Within HSE06 hybrid DFT, ErSc3O6 [Ibca] (remark: 4f levels left out) is found to have a theoretical smallest direct gap of 5.80 eV.
GeF2 [Pnma] was studied in HSE06 hybrid DFT, where its theoretical smallest direct gap equals 5.49 eV.
Within LAK, RaSrSi [Pnma] is found to have a theoretical smallest direct gap of 0.37 eV.
calcite-type InBO3 [R-3c] was studied in HSE06 hybrid DFT, where its theoretical smallest direct gap equals 5.19 eV.
Within r2SCAN meta-GGA, AgCd(NO2)3 [R3] is found to have a theoretical smallest direct gap of 2.14 eV.
Within HSE06 hybrid DFT, ordered Hf0.5Ti0.5O2 [Cmm2] is found to have a theoretical smallest direct gap of 4.47 eV.
Within r2SCAN meta-GGA, Ca2CdWO6 [R3] is found to have a theoretical smallest direct gap of 3.72 eV.
In the lab, Cs2LiYCl6 (Fm-3m) shows a band gap of 7.5 eV (estimate from optical spectroscopy). elpasolite Cs2LiYCl6 was studied in HSE06 hybrid DFT, where its theoretical smallest direct gap equals 6.33 eV.
When ZnF2 (P42/mnm) is measured, the band gap is 7.0 eV. Within HSE06 hybrid DFT, ZnF2 [I41/amd] is found to have a theoretical smallest direct gap of 7.02 eV.
Ba2BeTiO5 [Imm2] was studied in HSE06 hybrid DFT, where its theoretical smallest direct gap equals 3.56 eV.
Within HSE06 hybrid DFT, RbCu3Te2 [C2/m] is found to have a theoretical smallest direct gap of 1.15 eV.
Within HSE06 hybrid DFT, anti-K2NiF4-type K4OBr2 is found to have a theoretical smallest direct gap of 2.19 eV.